Calculated properties

[r²SCAN] Ni₃Co₆V₂Ta (R3̄m) (remark: doubtful): net magnetic moment μ = 0.3 μ_B/atom
[PBE] NiMnSeTe (P3m1): net magnetic moment μ = 0.8 μ_B/atom
[PBEsol] Heusler Fe₂MnSi: net magnetic moment μ = 0.8 μ_B/atom; vs experimental value: saturation moment per atom 0.55 μB (polycrystal, 3 K, vibrating sample magnetometry)
[r²SCAN] MgMnRh4O8 (F-43m): net magnetic moment μ = 0.4 μ_B/atom
[PBE+rVV10L] PdNi5, (100) film, about 8 Å thick ({110} on the underlying cubic axes): net magnetic moment μ = 0.6 μ_B/atom
[PBEsol] MnSe (Fm3̄m), (001)-oriented surface, 5.2 Å film (remark: not the ground state): net magnetic moment μ = 2.3 μ_B/atom
[PBEsol] MnNi2, (110) film, about 8 Å thick: net magnetic moment μ = 1.6 μ_B/atom
[PBEsol] NiFe₂Ru (P4/mmm): net magnetic moment μ = 1.3 μ_B/atom
[PBEsol] CrI₃, atomically thin sheet: net magnetic moment μ = 0.8 μ_B/atom
[PBEsol] NiCoMn (P3m1) (remark: doubtful): net magnetic moment μ = 0.3 μ_B/atom
[AM05] B20 MnSi, (001)-oriented surface, 6.7 Å film: net magnetic moment μ = 0.8 μ_B/atom
[PBEsol] Co, slab cut parallel to the (111) plane, about 10 Å thick, with Ru for the outermost Co: net magnetic moment μ = 0.8 μ_B/atom
[PBEsol] BiMn (P6₃/mmc), (101̄0)-oriented surface, 14.6 Å film: net magnetic moment μ = 1.7 μ_B/atom
[LDA] CoCuAl (F-43m), (110) surface, 9.7 Å film: net magnetic moment μ = 0.0 μ_B/atom
[LDA] Fe4Co (I4/mmm), (001) surface, 21.1 Å film: net magnetic moment μ = 2.3 μ_B/atom
[PBEsol] NiPtFe₂ (Pmmm), (110)-oriented surface, 4.2 Å film: net magnetic moment μ = 1.8 μ_B/atom
[LDA] NiCoFe₂ (P4/mmm), (110)-oriented surface, 8.2 Å film: net magnetic moment μ = 2.0 μ_B/atom
[r²SCAN] SrMn2P2 (P-3m1), (11-20) surface, 5.7 Å film: net magnetic moment μ = 1.2 μ_B/atom
[r²SCAN] Co₃La₂ (Cmce), (110)-oriented surface, 6.4 Å film: net magnetic moment μ = 0.5 μ_B/atom
[LDA] CoRuGeSi (P2₁), (100)-oriented surface, 13.9 Å film: net magnetic moment μ = 0.1 μ_B/atom
[PBEsol] CoLiPO₄ (I4̄), (100)-oriented surface, 11.9 Å film: net magnetic moment μ = 0.4 μ_B/atom
[WC] bcc Fe (Im-3m), (001) surface, 8.4 Å film: net magnetic moment μ = 2.5 μ_B/atom
[PBE] pseudobrookite-type Ti₃O₅, (001)-oriented surface, 5.0 Å film: net magnetic moment μ = 0.0 μ_B/atom
[rev-vdW-DF2] FeRuCl₆ (R3), atomically thin sheet, 2 layers (remark: doubtful): net magnetic moment μ = 0.6 μ_B/atom